First-principles data

formula & symmetry & system & theory & remark & result & expt. \\
\hline
BaPb$_{3}$F$_{8}$ & Pm-3m, cubic & - & GGA-PBEsol & - & V/N 18 Å³/atom & - \\
InBN$_{2}$ & P-4m2, tetragonal & -1% equibiaxial strain in (110) & GGA-PBEsol & - & longitudinal sound velocity v$_{l}$ (polycrystalline) 7.654 km s⁻¹; transverse elastic wave velocity in the polycrystal 4.188 km s⁻¹; Debye temperature (elastic) 650.2 K & - \\
periclase (magnesium oxide) & - & - & DFT-LDA & - & calculated band-gap energy 5.0 eV & band gap 7.83 eV (rock salt) \\
perovskite potassium magnesium fluoride & - & - & MACE-MPA-0+D3(BJ) (machine-learned potential) & - & V/N 13 Å³/atom & volume 12.70 Å³/atom (diffraction) \\
ordered Sn$_{0.5}$Si$_{0.5}$O$_{2}$ & I-4, tetragonal & - & GGA-PBE & - & formation energy per atom -1.9 eV atom⁻¹ & - \\
HfZr$_{2}$N$_{3}$ & I4/mmm, tetragonal & - & GGA-PBEsol & - & B$_{0}$ 276 GPa & - \\
α-germanium telluride & - & +1.2% equibiaxial strain in (0001) & mBJ & - & calculated lowest direct band-gap energy E$_{dir}$ 0.857 eV & - \\
HfZr$_{2}$B$_{6}$ & R-3m, rhombohedral & - & GGA-PBEsol & - & calculated band-gap energy 0.0 eV & - \\
NaTiS2 & R-3m & - & DFT-LDA & - & V/N 17 Å³/atom & volume 17.87 Å³/atom (diffraction) \\
Ge5C & I-4m2 & - & GGA-PBEsol & without LO-TO splitting & top zone-centre optical mode 510 cm⁻¹ & - \\
NaCl-type scandium arsenide & - & -1.2% equibiaxial strain in (001) & GGA-PBEsol & - & density of states within about 0.2 eV of the Fermi energy 0.138 states/eV per atom; directionally averaged bare plasma frequency 3.234 eV; ħω_p,ab 3.254 eV; Drude plasma frequency for light polarized along c 3.193 eV; direction-averaged ρλ 35.51 10⁻¹⁶ Ω m²; ρλ perpendicular to the c-axis 35.10 10⁻¹⁶ Ω m² & - \\
TiMo$_{2}$ & P-3m1, trigonal & - & GGA-PBEsol & - & elastic tensor component C$_{13}$ 179.5 GPa; elastic tensor component C$_{33}$ 274.1 GPa; elastic tensor component C$_{44}$ 85.40 GPa; directionally averaged bare plasma frequency 6.145 eV; ħω_p,ab 6.050 eV; Drude plasma frequency for light polarized along c 6.333 eV & - \\
ordered Zn$_{0.5}$Cd$_{0.5}$Te & P-4m2, tetragonal & - & HSE06@PBE & - & calculated lowest direct band-gap energy E$_{dir}$ 1.724 eV & - \\
AlBNAs & R3m, rhombohedral & uniaxial [0001] strain of -3% & DFT-LDA & - & calculated band-gap energy 0.4 eV & - \\
lithium zinc phosphide (LiZnP) & F-43m, cubic & - & optB88-vdW & without LO-TO splitting & top zone-centre optical mode 354 cm⁻¹ & highest zone-centre phonon 363 cm⁻¹ (Raman scattering) \\
Al$_{2}$GaN$_{3}$ & P-3m1, trigonal & - & GGA-PBEsol & - & frequency of the lowest Γ-point optical mode (negative values denote imaginary frequencies) 168.2 cm⁻¹; direction-averaged lattice contribution to the thermal conductivity at 300 K 19.73 W m-1 K-1; in-plane (⊥ c) lattice thermal conductivity at 300 K 21.17 W m-1 K-1; lattice thermal conductivity parallel to c (300 K) 16.85 W m-1 K-1; isotropic average of the lattice thermal conductivity tensor at 300 K in the absence of isotopic disorder 19.85 W m-1 K-1 & - \\
RbO$_{3}$F & R3m, rhombohedral & - & SevenNet-l3i5+D3(BJ) (machine-learned potential) & - & V/N 22 Å³/atom & - \\
zinc aluminum selenide (ZnAl$_{2}$Se$_{4}$) & I-4, tetragonal & - & PET-OMAD-S+D3(BJ) (machine-learned potential) & - & direction-averaged lattice contribution to the thermal conductivity at 300 K 6.739 W m-1 K-1; in-plane (⊥ c) lattice thermal conductivity at 300 K 6.594 W m-1 K-1; lattice thermal conductivity parallel to c (300 K) 7.030 W m-1 K-1; isotropic average of the lattice thermal conductivity tensor at 300 K in the absence of isotopic disorder 6.982 W m-1 K-1 & - \\
ScAg$_{2}$ & I4/mmm, tetragonal & - & r²SCAN & - & V/N 19 Å³/atom & - \\
cubic YSn$_{3}$ & - & - & GGA-PBEsol & - & mean magnitude of the group velocity on the Fermi surface 7.185 10⁵ m/s; G$_{VRH}$ 21.13 GPa; Young's modulus (Voigt–Reuss–Hill average) 57.21 GPa; elastic tensor component C$_{11}$ 79.97 GPa; elastic tensor component C$_{12}$ 57.69 GPa; elastic tensor component C$_{44}$ 32.39 GPa & - \\
LiTlO$_{2}$ & I4$_{1}$/amd, tetragonal & - & GGA-PBEsol & - & calculated lowest direct band-gap energy E$_{dir}$ 1.389 eV & - \\
Sr$_{4}$Te$_{3}$O & Pm-3m, cubic & - & HSE06@PBE & - & calculated band-gap energy 2.7 eV & - \\
NaCl-type barium sulfide & - & under biaxial strain of +1% in the (001) plane, other dimensions fixed & r²SCAN+D3(BJ) & doubtful & m$_{e}$* 0.43 m_e & - \\
Al$_{3}$PSb$_{2}$ & I-4m2, tetragonal & - & PET-MAD-S 1.6+D3(BJ) (machine-learned potential) & - & V/N 26 Å³/atom & - \\